Calculated properties

Within HSE06@PBE, PbNbAsO6 (P312) is found to have a calculated minimum direct band gap of 2.630 eV.
Within r²SCAN, HgS (I4/mmm) is found to have a N(E) within ~0.4 eV of EF of 0.321 states/eV per atom.
Within SCAN, TiSSe (P-3m1) (remark: doubtful: it includes the strain energy of another functional's geometry) is found to have a formation energy of -1.36 eV atom⁻¹.
An ultrathin sheet of CdSe was studied in HSE06 (remark: doubtful), where its E_vac − E_CBM equals 4.39 eV.
Within RPBE, TiZrO4 (P-4m2) (at 8 gigapascals) is found to have a calculated energy band gap of 2.45 eV. Measurements on TiZrO4 (alloy, Pbcn) at ambient pressure find a band gap of 3.65 eV (diffuse reflectance at room temperature).
Within PET-OMat-S (machine-learned potential), CoNi4Si10 (I4/mmm) (+2% biaxial strain in the (001) plane, other dimensions held) is found to have an elastic strain energy of 9.910 meV/atom and an avg. in-plane stress (+ = tension) of 5.908 GPa.
WSe3 (P6/mmm) was studied in PET-OMAD-S (machine-learned potential) (remark: doubtful: it includes the strain energy of another functional's geometry), where its relative energy E_rel (reference: P-421m structure) equals 59.99 meV/atom.
BAl3N4 (Cm) was studied in HSE03, where its calculated energy band gap equals 5.08 eV.
AlIn3Cu4O8 (C2/m) (biaxial ε∥ = -0.75%, (001) plane) was studied in SevenNet-l3i5 (machine-learned potential), where its mean atomic volume equals 13.1 Å³ per atom.
Within PBEsol, TaAlO4 (Cmc21) (remark: doubtful) is found to have a directionally averaged hole effective mass (harmonic mean) of 1.253 m_e.
Within MACE-MPA-0 (machine-learned potential), Fe2BiTiO6 (R3) (-0.8% strain applied along the [0001] axis) is found to have a mean atomic volume of 12.2 Å³ per atom.
Within PBEsol, Cd2SSe (Pmc21) is found to have a mean atomic volume of 26.5 Å³ per atom.
GeSi5 (Amm2) was studied in PBE, where its formation energy equals 0.02 eV atom⁻¹.
Within PET-OMat-S (machine-learned potential), NbTiSi4 (F222) (biaxial ε∥ = -3.6%, (010) plane) is found to have an elastic strain energy of 53.09 meV/atom and an avg. in-plane stress (+ = tension) of -17.33 GPa.
An ultrathin sheet of WS2 was studied in PBEsol, where its E_vac − E_CBM equals 3.79 eV.
Au2SbCl (R3m) was studied in PBEsol, where its calculated energy band gap equals 0.00 eV.
Within GW (G0W0@PBE), cubic perovskite SnPbO3 (Pm-3m) (at 4 gigapascals) is found to have a calculated energy band gap of 2.92 eV. When SnPbO3 (Fd-3m) at ambient pressure is measured, the band gap is 2.8 eV (powder, UV-vis diffuse reflectance).
Within PBE, an ultrathin sheet of VHf3Se8 (remark: doubtful) is found to have a workfunction of 5.45 eV.
Within LAK, L10 FeNi (P4/mmm) is found to have a total magnetic moment per atom of 1.79 μB/atom. In experiments on Fe0.5Ni0.5 (alloy, Fm-3m), the saturation moment per atom is 1.56 μB (single crystal, 300 K, disordered, volume magnetization).
Mn4La3Si6 (P-3m1) was studied in PBE, where its total magnetic moment per atom equals 0.64 μB/atom.
Within PET-MAD-S 1.6 (machine-learned potential), Au5V4 (I4/mmm) is found to have a mean atomic volume of 15.8 Å³ per atom.
Within PBE, Co9Fe2Mn (P4/mmm) is found to have a total magnetic moment per atom of 1.80 μB/atom.
Ga2In3P2As3 (R3m) (at 2 gigapascals) was studied in PBEsol (remark: doubtful: the gap is so narrow that the bands may be crossed or inverted), where its calculated energy band gap equals 0.02 eV.
Within PBEsol, α-quartz SiO2 is found to have a G_VRH of 39.33 GPa, a VRH-averaged elastic modulus E of 83.36 GPa, an elastic stiffness constant C11 of 75.33 GPa, an elastic stiffness constant C12 of 4.69 GPa and an elastic stiffness constant C13 of 8.24 GPa. In the lab, SiO2 (P3221) shows a shear modulus of 45 GPa (quartz, isotropic polycrystalline average), a Young's modulus of 95.6 GPa (single crystal, Hill average of measured single-crystal constants), a C11 of 86.6 GPa (α-quartz, single crystal, approximately constant field), a C12 of 6.99 GPa (alpha quartz, single crystal) and a C13 of 11.91 GPa (quartz, trigonal, single crystal, 298 K).
Within GFN1-xTB (tight binding), SnSi2Ge3 (Imm2) (remark: without LO-TO splitting) is found to have a maximum zone-center phonon frequency (no LO-TO splitting) of 351 1/cm.
Within rVV10, Pb2SSe (Pmmn) (at 1.5 gigapascals) is found to have an enthalpy relative to the P4/nmm phase of -1.21 meV/atom.
Within PBE, Ge4SSe7 (C2) is found to have a mean atomic volume of 29.1 Å³ per atom.
Ga2BiScO6 (R3) was studied in SevenNet-0+D3(BJ) (machine-learned potential), where its minimum optical phonon frequency ω_min at the Γ point (imaginary modes negative) equals 122.6 1/cm.
MgSn5O6 (P4mm) (biaxial ε∥ = +1.5%, (001) plane) was studied in r2SCAN+D3(BJ), where its average electron effective mass equals 0.37 m_e.
Within PBEsol, VTaO5 (P21/m) (ε_biax = +2.4% in the (001) plane, all other strains zero) is found to have a directionally averaged hole effective mass (harmonic mean) of 2.397 m_e and an avg. in-plane stress (+ = tension) of 6.552 GPa.
ZrNbCN (R3m) was studied in PET-OMAD-S (machine-learned potential), where its formation energy equals -1.25 eV atom⁻¹.
rock-salt TiN was studied in PW91, where its N(E) within ~0.2 eV of EF equals 0.428 states/eV per atom and its average Fermi velocity equals 6.969 10⁵ m/s.